DFT results

Compound	Symmetry	System	Theory	Remark	Result	expt.
Ni4Ag4Ge	I4/mmm	-	PBEsol	-	transverse elastic wave velocity in the polycrystal 2.046 km s⁻¹; θD from the mean sound velocity 287.2 K	-
YAlPAs	P3m1, no. 156	-	EV93	-	harmonic average of the effective mass of holes over crystal directions 1.712 m0	-
MgRh3In2	P-3m1	-	PBEsol	-	bulk modulus K 163 GPa	-
Rb4SeS5	Cm	-	HSE06	-	computed smallest direct gap 2.258 eV	-
Li2BaP2	I4/mmm, no. 139	-	PBEsol	-	polycrystalline shear modulus in the Voigt-Reuss-Hill approximation 42.71 GPa; Young's modulus (Voigt–Reuss–Hill average) 98.63 GPa; stiffness matrix element C11 114.2 GPa; stiffness matrix element C12 30.21 GPa; stiffness matrix element C13 21.22 GPa; stiffness matrix element C33 69.25 GPa	-
rock-salt TaC	Fm-3m, no. 225	sheared by +0.75% between the [001] and [110] axes	HSE12s	-	DOS within ~0.2 eV of EF 0.256 states/eV per atom; average band velocity magnitude at EF 11.71 10⁵ m/s; strain energy 0.413 meV per atom; tangential stress 1.651 GPa	-
WMoRhPt	Pmmm, no. 47	-	PBEsol	-	ν (Hill average) 0.268; longitudinal acoustic velocity (polycrystalline average) 5.769 km s⁻¹; transverse elastic wave velocity in the polycrystal 3.249 km s⁻¹; θD from the mean sound velocity 439.8 K	-
ZrHfN2	Pmmn, no. 59	-	r²SCAN	-	θD from the mean sound velocity 580.7 K	-
K3P	P6_3/mmc, no. 194	ε_biax = +3.6% in the (0001) plane, all other strains zero	r²SCAN	doubtful	strain energy 10.62 meV per atom	-
La4O	Pm-3m, no. 221	-0.8% biaxial strain parallel to (110)	r²SCAN+D4	-	volume 27.5 Å^3/atom	-
Sc4Au3In	R-3m	at 3 GPa	HSE06	without LO-TO splitting	highest-frequency Γ mode without LO–TO splitting 233 1/cm	-
wurtzite CdTe	P6_3mc, no. 186	+1% strain along [0001], no Poisson relaxation	bond-order (force field)	without LO-TO splitting	highest-frequency Γ mode without LO–TO splitting 183 1/cm	unstrained CdTe (F-43m): highest zone-centre phonon = 141 cm⁻¹ (Raman scattering)